{"formula": "ZrS₂", "sg": "P6₃mc, #186", "case": "biaxial ε_∥ = +1%, (0001) plane", "xc": "r2SCAN+rVV10", "calculated smallest direct gap [eV]": 1.755}
{"formula": "Ag₂HgSnSTe₃", "sg": "Cm, #8", "case": "biaxial ε_∥ = -1.6%, (010) plane", "xc": "HSE06", "calculated smallest direct gap [eV]": 0.468}
{"formula": "PbSnS₂", "sg": "Amm2, #38", "case": "with the lattice vectors of PbSnSe₂", "xc": "HSE06", "calculated smallest direct gap [eV]": 1.544}
{"formula": "BaMgYTaO₆", "sg": "F4̄3m, #216", "xc": "AM05", "calculated smallest direct gap [eV]": 3.000}
{"formula": "Pb9Sb8S21", "sg": "C2/c", "case": "+2.25% shear strain between [100] and [010]", "xc": "HSE06", "calculated smallest direct gap [eV]": 2.293, "strain energy [meV/atom]": 0.830, "shearing stress [GPa]": 0.437, "experimental value": "unstrained Pb9Sb8S21 (C2/c): band gap 1.5 eV (powder, diffuse reflectance absorption edge)"}
{"formula": "MgPbSe₂", "sg": "C2/m, #12", "xc": "HSE06", "calculated smallest direct gap [eV]": 2.042}
{"formula": "ordered SnSSe₀.₅Te₀.₅", "sg": "Cm, #8", "xc": "r2SCAN+rVV10", "remark": "doubtful: the gap is so narrow that the bands may be crossed or inverted", "calculated smallest direct gap [eV]": 0.280}
{"formula": "ordered Cs₂AgAs₀.₅Sb₀.₅", "sg": "Amm2, #38", "xc": "CAM-B3LYP", "calculated smallest direct gap [eV]": 4.034}
{"formula": "Pb2CdS3", "sg": "I4/mmm", "case": "+1.5% biaxial strain in the (110) plane", "xc": "PBEsol", "remark": "doubtful: the gap is so narrow that the bands may be crossed or inverted", "calculated smallest direct gap [eV]": 0.844}
{"formula": "Mg₂InSbO₆", "sg": "R3, #146", "xc": "WC", "calculated smallest direct gap [eV]": 2.478}
{"formula": "Ba₃In₂As₂P₂", "sg": "Cm, #8", "case": "biaxial ε_∥ = +1.5%, (001) plane", "xc": "r2SCAN0", "calculated smallest direct gap [eV]": 1.978}
{"formula": "Ca₂LaNbO₆", "sg": "P2₁/c, #14", "case": "-1% [001] uniaxial strain", "xc": "PBEsol", "calculated smallest direct gap [eV]": 3.509}